1. Fe11Si (Cmmm, #65), (010) face, 17.7 Å thin film: HSE average DOS within approximately ±0.2 eV of the Fermi level 0.382 states/eV per atom, spin polarisation in the vicinity of the Fermi level -40.51 %, highest spin moment of any atom 3.142 μB
2. CdMg3S8Zn4 (Cm, #8), neutral Cu in an interstitial position (Cu_i), 32 atoms per supercell: GGA-PBEsol (remark: doubtful: the moment doesn't fit the electron count, so bands are partly filled on this k-mesh) net spin magnetization integrated over the cell 0.667 μB, highest spin moment of any atom 0.100 μB
3. Hf3Y2Zn2 (R3m, #160), Al dopant on a Zn site (Al_Zn) (next to 4 Hf, 4 Y and 3 Zn), 1 in every 8 substituted: optB88-vdW (remark: doubtful: it includes the strain energy of another functional's geometry) substitutional energy -0.06 eV
4. CuAl2-type AgIn2, (100) face, 13.6 Å thin film: r²SCAN+SOC (remark: doubtful: it includes the strain energy of another functional's geometry) surface energy γ 0.66 J/m²
5. X1-Lu2O5Si, Li dopant on a Si site (Li_Si), 1 in every 4 substituted: DD-r²SCANH (remark: doubtful) calculated largest E_g near the Fermi energy 4.123 eV [experiment: undoped Lu2O5Si (C2/c): optical gap = 6.6 eV (8 K)]
6. GaO8V3 (P1, #1), P dopant on an O site (P_O) (site 6 of 8), 1 in every 24 substituted: HSE (remark: doubtful: the cells may differ in a second way, such as a distortion that only some of them made, so their differences needn't come from the stated change) calculated largest E_g near the Fermi energy 1.141 eV, calculated HOMO-LUMO energy gap ΔE_HL 1.141 eV, highest spin moment of any atom 1.457 μB
7. CCuNb2S2 (P3m1, #156), W dopant on a Nb site (W_Nb) (3-fold site), 1 in every 8 substituted: HSE average DOS within approximately ±0.4 eV of the Fermi level 0.208 states/eV per atom
8. Ba3O9PbTi2 (P-3m1, #164), neutral Pb on the Ti site (Pb_Ti), 30 atoms per supercell: DD-RSH-CAM calculated largest E_g near the Fermi energy 3.858 eV, calculated HOMO-LUMO energy gap ΔE_HL 3.858 eV
9. Zn3Mo2O9 (P21/m), Ti substituting for Zn (site 2 of 3), 1 in 6: PBEsol+SOC net spin magnetization integrated over the cell 1.993 μB, highest spin moment of any atom 0.758 μB, highest atom-resolved orbital moment m_L in absolute value 0.018 μB
10. C5Si2Sn (I-4, #82): OFR2 V/N 10.3 Å³/atom
11. Cu8Mg3Zn (Cm, #8), neutral Cu vacancy (V_Cu) (site 2 of 6), 36 atoms per supercell: HISS average DOS within approximately ±0.4 eV of the Fermi level 0.255 states/eV per atom
12. Ge3MoNi2 (Pmc21, #26): PET-OMat-S (machine-learned potential) (remark: without LO-TO splitting) top zone-centre optical mode 299 1/cm